Computed values

1. InOF (No. 166): HSE06@PBE theoretical band gap 3.1 eV
2. LaYO₃ (No. 156): DFT (PBEsol) theoretical band gap 4.0 eV
3. SiGe (No. 51): hybrid DFT (HSE06) theoretical band gap 1.0 eV; vs measured: Si0.5Ge0.5 (alloy, amorphous): optical gap 1.45 eV (film, hydrogenated a-Si,Ge:H, about 50 at.% Ge, glow discharge, Tauc plot)
4. rock-salt NaBr (Fm-3m), -0.5% biaxial strain in the (110) plane: GW (G0W0 from PBE) theoretical band gap 6.6 eV; vs measured: unstrained NaBr (Fm-3m): band gap 7.1 eV
5. Al₂PSb (No. 156): HSE06@PBE theoretical band gap 0.9 eV
6. SrZn2As2 (P-3m1): HSE06@PBE theoretical band gap 1.1 eV
7. 3C-SiC (No. 216): DFT (LDA) theoretical band gap 1.3 eV; vs measured: band gap 2.36 eV (3C, 300 K)
8. antifluorite K₂Te: DFT (PBE) theoretical band gap 2.1 eV
9. MoSi₂C₃ (No. 156): DFT (r2SCAN) theoretical band gap 0.0 eV
10. half-Heusler TiCoSb (No. 216): GW (G0W0 from PBE) theoretical band gap 1.3 eV
11. Mg2Si (Fm-3m), +1.6% uniaxial strain along [111], other dimensions held: B3LYP theoretical band gap 1.1 eV; vs measured: unstrained Mg2Si (antifluorite, Fm-3m): band gap 0.77 eV (0 K, indirect)
12. zinc-blende MgTe: hybrid DFT (HSE06) theoretical band gap 3.3 eV; vs measured: band gap 3.5 eV (quoted in the Experimental column of Table 1)
13. ScInGaN₃ (No. 156): GW (G0W0 from PBE) theoretical band gap 2.5 eV
14. B1 PbSe: HSE06@PBE theoretical band gap 0.6 eV; vs measured: band gap 0.28 eV (direct)
15. BaCl₂ (No. 225), in the SrCl₂ lattice: GW (G0W0 from PBE) theoretical band gap 7.9 eV
16. B₂NP (No. 115), -1.5% (001) biaxial strain, out-of-plane dimension fixed: DFT (r2SCAN) theoretical band gap 1.4 eV